DFT results

N12-SX run on Cs2NaMnH6 (cesium sodium manganese hydride) [P-3m1, #164] (remark: doubtful) finished: calculated largest gap near EF = 2.927 eV
DSH run on Y2TaNbO8 (yttrium tantalum niobium oxide) [Cm, #8], molybdenum on the tantalum site (MoTa), 1 in every 4 substituted (remark: doubtful) finished: calculated largest gap near EF = 3.808 eV
r2SCAN+rVV10 run on wolframite-type MgWO4 [P2/c, #13], manganese on the tungsten site (MnW), 1 in every 4 substituted finished: calculated largest gap near EF = 0.831 eV, calculated HOMO-LUMO energy gap ΔEHL = 0.413 eV; vs lab value: undoped MgWO4 (P2/c): band gap 4.95 eV (77 K, excitation threshold of thermally stimulated luminescence)
DSH run on CaNb2O6 (calcium niobium oxide) [C2/m, #12], neutral oxygen-site vacancy (VO) (site 1 of 3), 36 atoms per supercell finished: calculated largest gap near EF = 4.175 eV, calculated HOMO-LUMO energy gap ΔEHL = 2.469 eV